Calculated properties

1. antifluorite sodium telluride, uniaxial strain ε = +1.6% along [110]: SCAN volume per atom 32.1 A^3/atom [observed: unstrained Na2Te (Fm-3m): volume = 32.42 Å³/atom (diffraction)]
2. intermetallic ScNi (Pm-3m, #221), P = 4 GPa: r²SCAN+rVV10 volume per atom 15.0 A^3/atom [observed: ScNi (Pm-3m) at ambient pressure: volume = 15.94 Å³/atom (diffraction)]
3. scandium yttrium nitride (ScYN2) (R3m, #160): PET-OMat-S+D3(BJ) (machine-learned potential) polycrystalline shear modulus in the Voigt-Reuss-Hill approximation 36.54 GPa, Hill Young's modulus EH 100.0 GPa, elastic stiffness c11 187.6 GPa, elastic stiffness c12 99.61 GPa, elastic stiffness c13 90.28 GPa, elastic stiffness c33 210.0 GPa
4. intermetallic W3Ag (Pm-3m, #221): GGA-PBEsol volume per atom 15.6 A^3/atom
5. cristobalite-type boron phosphate (I-4, #82): GGA-PBEsol elastic stiffness c33 158.8 GPa, elastic stiffness c44 61.24 GPa, polycrystalline Poisson's ratio ν (Hill average) 0.109, polycrystalline P-wave velocity 7.029 km/s, vt (polycrystal) 4.656 km/s, elastic-constant Debye temperature TD 688.4 K
6. AlBN2 (P3m1, #156), under biaxial strain of +1.2% in the (10-10) plane: GGA-PBEsol bulk modulus K 235 GPa
7. ScAlN2 (P3m1): GGA-PBEsol bulk modulus K 162 GPa
8. antifluorite Na2Se (Fm-3m), at 0.5 GPa: mBJ theoretical bandgap 4.40 eV
9. HfAlCN (P3m1): GGA-PBE volume per atom 11.3 A^3/atom
10. indium aluminum nitride (In2AlN3) (Imm2, #44): GGA-PBEsol ρ_calc 6.071 g cm⁻³, average distance from each atom to its closest neighbor 1.982 Å, a-axis length 3.359 Å, b-axis length 10.16 Å, c-axis length 4.787 Å, average nearest-neighbor distance at the 4-coordinate In site 2.152 Å
11. hcp Mg (P63/mmc): DFT-LDA lowest Γ-point phonon frequency excluding acoustic modes (imaginary reported as negative) 129.5 cm^-1
12. LuYP2O8 (I-4m2, #119): GGA-PBEsol volume per atom 11.7 A^3/atom